DFT results

Formula  Symmetry  System  Theory  Remark  Result  experiment
HfPt4S4Se6  C2/m  neutral Se vacancy (site 3 of 3), 30-atom cell  PBE0-1/3  -  computed max. energy gap near E$_F$ 1.180 eV; computed E$_{LUMO}$ − E$_{HOMO}$ 1.180 eV  -
Nb3Ni5Sb5  P1  -  HSE03  -  computed max. energy gap near E$_F$ 0.588 eV; computed E$_{LUMO}$ − E$_{HOMO}$ 0.588 eV  -
I1 K5 O2 Pd1  No. 123  -  r²SCAN+D3(BJ)  -  computed max. energy gap near E$_F$ 0.750 eV; computed E$_{LUMO}$ − E$_{HOMO}$ 0.750 eV  -
Cd3 S4 Se2 Zn3  No. 115  tellurium replacing selenium, 1 in 4  HISS  -  computed max. energy gap near E$_F$ 2.286 eV; computed E$_{LUMO}$ − E$_{HOMO}$ 2.286 eV  -
In7GaGeP7  P1  middle pair  HSE  -  computed max. energy gap near E$_F$ 0.815 eV; computed E$_{LUMO}$ − E$_{HOMO}$ 0.000 eV  -
γ-Li$_3$PS$_4$  -  bromine replacing sulfur (site 2 of 3), 1 in 16  HSE  -  computed max. energy gap near E$_F$ 1.631 eV; computed E$_{LUMO}$ − E$_{HOMO}$ 1.631 eV; net μ$_{spin}$ per cell 1 μB; maximum atom-resolved spin moment 0.278 μB  -
GeS2  P42/nmc  Au substituting for Ge, 1 in 8  PBEsol+D3(BJ)  doubtful: it relaxed to a cell whose proportions differ from the given one's by over 8%  computed max. energy gap near E$_F$ 0.314 eV; computed E$_{LUMO}$ − E$_{HOMO}$ 0.000 eV  undoped GeS2 (amorphous): optical gap = 3.2 eV (298 K, approximate)
magnesium cadmium zinc oxide (Mg$_4$CdZn$_3$O$_8$)  No. 156  iron replacing zinc (site 2 of 3), 1 in 12  GGA-PBEsol  doubtful: the moment doesn't fit the electron count, so bands are partly filled on this k-mesh  computed max. energy gap near E$_F$ 0.704 eV; computed E$_{LUMO}$ − E$_{HOMO}$ 0.000 eV  -
cadmium arsenide (CdAs$_2$)  No. 98  strontium replacing cadmium, 1 in 16  r²SCAN  -  computed max. energy gap near E$_F$ 0.704 eV; computed E$_{LUMO}$ − E$_{HOMO}$ 0.704 eV  undoped CdAs2 (I4122): band gap = 0.99 eV (300 K, optical absorption)
potassium technetium oxide (KTcO$_3$)  No. 11  -  HSE  -  computed max. energy gap near E$_F$ 2.565 eV; computed E$_{LUMO}$ − E$_{HOMO}$ 2.565 eV  -
Mo1 S6 Te2 W3  No. 156  neutral missing sulfur atom (site 4 of 6), 36-atom cell  GGA-PBEsol  -  computed max. energy gap near E$_F$ 0.271 eV; computed E$_{LUMO}$ − E$_{HOMO}$ 0.000 eV  -
NaIrS2  R-3m  Sb substituting for S, 1 in 26  HSE  doubtful: the cells may be in different spin or electronic states, so their differences needn't come from the stated change  computed max. energy gap near E$_F$ 1.894 eV; computed E$_{LUMO}$ − E$_{HOMO}$ 0.000 eV  -
tetragonal MgF$_2$  -  silver replacing magnesium, 1 in 8  revPBE0  -  computed max. energy gap near E$_F$ 4.335 eV; computed E$_{LUMO}$ − E$_{HOMO}$ 3.224 eV; net μ$_{spin}$ per cell 1 μB; maximum atom-resolved spin moment 0.698 μB  undoped MgF2 (P42/mnm): band gap = 12.0 eV
Cs2 F4 O2 W1  No. 12  nitrogen replacing oxygen, 1 in 8  r²SCANh  -  computed max. energy gap near E$_F$ 2.326 eV; computed E$_{LUMO}$ − E$_{HOMO}$ 2.326 eV; net μ$_{spin}$ per cell 1 μB; maximum atom-resolved spin moment 0.682 μB  -
Ge9Si  I-4  Sn substituting for Si, 1 in 4  HSE  -  computed max. energy gap near E$_F$ 0.788 eV; computed E$_{LUMO}$ − E$_{HOMO}$ 0.788 eV  -
calcium zirconium lead oxide (Ca$_2$ZrPbO$_6$)  No. 146  selenium replacing oxygen (site 1 of 2), 1 in 24  PBEsol0  -  computed max. energy gap near E$_F$ 3.407 eV; computed E$_{LUMO}$ − E$_{HOMO}$ 3.407 eV  -
N2 O1 Zr2  No. 12  neutral missing nitrogen atom (5-fold site), 30-atom cell  HSE  -  computed max. energy gap near E$_F$ 1.363 eV; computed E$_{LUMO}$ − E$_{HOMO}$ 0.000 eV  -
SrZrP2O8  P-1  S substituting for O (site 7 of 8), 1 in 32  LC-ωPBE  -  computed max. energy gap near E$_F$ 10.69 eV; computed E$_{LUMO}$ − E$_{HOMO}$ 10.69 eV  -
AgZn2InS4  I-42m  Cu substituting for Zn, 1 in 10  r²SCAN+D3(BJ)  -  computed max. energy gap near E$_F$ 1.295 eV; computed E$_{LUMO}$ − E$_{HOMO}$ 0.000 eV  undoped Ag0.5In0.5ZnS2 (alloy): optical gap = 1.95 eV (solid solution of ZnS and AgInS2)
scheelite CaWO$_4$  -  lead replacing calcium, 25% Pb  r²SCAN  -  computed max. energy gap near E$_F$ 4.003 eV; computed E$_{LUMO}$ − E$_{HOMO}$ 4.003 eV  -
KIO3  R3  Cl substituting for O (site 2 of 4), 1 in 24  GGA-PBEsol  doubtful: the k-mesh, or the interpolation on it, may be too coarse  computed max. energy gap near E$_F$ 1.635 eV  undoped KIO3 (P1): optical gap = 4.02 eV (single crystal, 298 K, optical absorption edge)
Rb2LiAsO4  P21  Sr substituting for Rb (7-fold site), 1 in 8  HISS  -  computed max. energy gap near E$_F$ 2.465 eV; computed E$_{LUMO}$ − E$_{HOMO}$ 2.387 eV; net μ$_{spin}$ per cell 1 μB; maximum atom-resolved spin moment 0.244 μB  -
ordered PbS$_{0.875}$Se$_{0.125}$  No. 65  chlorine replacing sulfur (site 2 of 3), 1 in 14  HSE  -  computed max. energy gap near E$_F$ 0.714 eV; computed E$_{LUMO}$ − E$_{HOMO}$ 0.000 eV  -
bismuth aluminum oxide (Bi$_2$Al$_4$O$_9$)  No. 55  phosphorus replacing oxygen (site 2 of 4), 1 in 18  optB88-vdW  -  computed max. energy gap near E$_F$ 1.325 eV; computed E$_{LUMO}$ − E$_{HOMO}$ 0.000 eV  -